Q: What does HSE06 give for rhombohedral perovskite KNbO$_{3}$?
A: The mean electron effective mass is 0.82 m_e.

Task: estimate the r²SCAN result for cubic N$_{2}$NaV in Fd$\bar{3}$m.
Answer: volume 17 Å³/atom

Task: estimate the r2SCAN-L result for trigonal C$_{4}$HfSi$_{2}$Ti in P3m1.
Answer: theoretical band gap 1.1 eV

Task: estimate the PBEsol result for hexagonal CGaMnV in P6$_{3}$mc.
Answer: formation energy -0.4 eV/atom

Task: estimate the HSE06@PBE result for hexagonal CSn in P6$_{3}$mc (+0.8% uniaxial strain along [11-20]).
Answer: theoretical band gap 1.5 eV

Q: What does LDA give for rhombohedral S$_{2}$Ta in R$\bar{3}$m (at 2 GPa)?
A: The density of states within about 0.2 eV of the Fermi level is 0.459 states/eV per atom and the mean Fermi velocity is 5.659 10⁵ m/s.

Q: What does LDA give for Hf5Si3 in P63/mcm?
A: The reflectance at 589 nm is 52.42 %, the refractive index at 589 nm is 3.457, the extinction coefficient at 589 nm is 3.033, the refractive index at 193 nm is 2.085 and the extinction coefficient at 193 nm is 2.689.

Task: estimate the HSE06 result for monoclinic Hg$_{3}$S$_{2}$Se$_{4}$Zn$_{3}$ in Cm.
Answer: density 6.501 g/cm³, mean distance to the nearest neighbour 2.457 Å, lattice constant a 15.33 Å, lattice constant b 4.128 Å, lattice constant c 9.868 Å and β of the conventional cell 105.5 °

Q: What does r²SCAN give for rhombohedral NiPtSi$_{2}$Ti$_{2}$ in R3m (+1.2% uniaxial strain along [11-20])?
A: The median energy of the optical transitions is 2.957 eV, the energy relative to the unstrained cell is 1.453 meV/atom and the uniaxial stress, positive in tension is 2.670 GPa.

Q: What does SevenNet-l3i5 (machine-learned potential) give for monoclinic C$_{2}$CoGd in Cc?
A: The volume is 12 Å³/atom.

Q: What does MACE-MPA-0 (machine-learned potential) give for rhombohedral Ba$_{2}$Ga$_{2}$MnO$_{6}$ in R$\bar{3}$m (at 5 GPa)?
A: The volume is 15 Å³/atom.

Q: What does HSE06 give for orthorhombic CrSi$_{2}$ in Fddd (+1.12% shear strain between [010] and [100])?
A: The onset of strong absorption (10 per μm) is 1.431 eV, the reflectance at 589 nm is 41.69 %, the refractive index at 589 nm is 4.462, the extinction coefficient at 589 nm is 0.879, the refractive index at 193 nm is 3.258 and the extinction coefficient at 193 nm is 3.528.
In experiments on CrSi2 (P6222), the refractive index is 5.697 (at 13776 nm, polycrystalline film).

Q: What does HSE06 give for orthorhombic AlBGa$_{4}$N$_{8}$Y$_{2}$ in Amm2?
A: The theoretical smallest direct gap is 2.890 eV and the median energy of the optical transitions is 7.718 eV.

Q: What does PBEsol give for TiAl2 in I41/amd?
A: The volume is 16 Å³/atom.
As measured, TiAl2 (Cmmm) has a volume of 16.09 Å³/atom (diffraction).

Q: What does PBEsol give for cubic H$_{6}$Rb$_{3}$Rh in Fm$\bar{3}$m (at 3 GPa)?
A: The volume is 15 Å³/atom.

Task: estimate the r²SCAN result for tetragonal O$_{2}$Ti in P4$_{2}$/mnm (on the lattice of NbO2).
Answer: mean distance to the nearest neighbour 1.950 Å and mean distance from the Ti site to its 6 nearest neighbours 2.029 Å

Task: estimate the WC result for monoclinic BaClS in C2/m (remark: doubtful).
Answer: hole mass (harmonic mean over directions) 2.337 m_e

Task: estimate the optB88-vdW result for monoclinic MoW$_{6}$ in C2/m (at 3 GPa).
Answer: density of states within about 0.2 eV of the Fermi level 0.507 states/eV per atom

Task: estimate the PBEsol0 result for trigonal SSe$_{7}$Sn$_{3}$Ti in P3m1 (-1.5% biaxial strain in the (0001) plane).
Answer: theoretical band gap 1.2 eV

Q: What does PET-OMAD-S (machine-learned potential) give for cubic Cu$_{4}$HfMg in F$\bar{4}$3m?
A: The formation energy is -0.2 eV/atom.

Task: estimate the PBEsol result for tetragonal Al$_{5}$Rh$_{4}$Ti in P4/mmm (-0.75% biaxial strain in the (001) plane).
Answer: density of states within about 0.2 eV of the Fermi level 0.337 states/eV per atom, energy relative to the unstrained cell 1.362 meV/atom and mean in-plane stress, positive in tension -1.963 GPa

Q: What does PBEsol give for tetragonal As$_{2}$BaMn$_{2}$ in I4/mmm (+2% biaxial strain in the (100) plane, other dimensions held)?
A: The mean distance to the nearest neighbour is 2.662 Å, the shortest distance from Ba to its first shell of neighbours is 3.439 Å and the longest distance from Ba to its first shell of neighbours is 4.090 Å.

Q: What does PBEsol give for orthorhombic GePt$_{2}$Sn in Fdd2?
A: The volume is 18 Å³/atom.

Task: estimate the LDA result for monoclinic CoGe$_{2}$ in C2/m (+2% biaxial strain in the (001) plane).
Answer: density of states within about 0.2 eV of the Fermi level 0.550 states/eV per atom

Q: What does HISS+SOC give for YRuZn4 in F-43m?
A: The volume is 16 Å³/atom.

Task: estimate the MGGAC result for monoclinic BBrClI in P2$_{1}$/m (remark: doubtful).
Answer: hole mass (harmonic mean over directions) 3.757 m_e

Q: What does r²SCAN give for rhombohedral GePb$_{4}$S$_{2}$Se$_{3}$ in R3m (on the lattice of Pb4SnS2Se3)?
A: The mean distance to the nearest neighbour is 2.916 Å and the mean distance from the Ge site to its 6 nearest neighbours is 2.897 Å.

Task: estimate the r²SCAN result for cubic CuLuO$_{3}$ in Pm$\bar{3}$m (on the lattice of LaCuO3).
Answer: bulk modulus 136 GPa

Q: What does CHGNet 0.3.0 (machine-learned potential) give for orthorhombic Au$_{3}$InSb$_{2}$ in Cmcm (-1% uniaxial strain along [100])?
A: The volume is 24 Å³/atom.

Task: estimate the PBEsol result for hexagonal CNb in P6$_{3}$/mmc.
Answer: volume 11 Å³/atom
Measurements on CNb (Fm-3m) find a volume of 11.16 Å³/atom (diffraction).

Task: estimate the PBEsol result for trigonal CsF$_{6}$InSn in P312 (remark: doubtful).
Answer: hole mass (harmonic mean over directions) 3.342 m_e

Task: estimate the HSE06 result for tetragonal GaInSe$_{2}$ in P4$_{2}$/m.
Answer: theoretical smallest direct gap 2.447 eV and median energy of the optical transitions 5.310 eV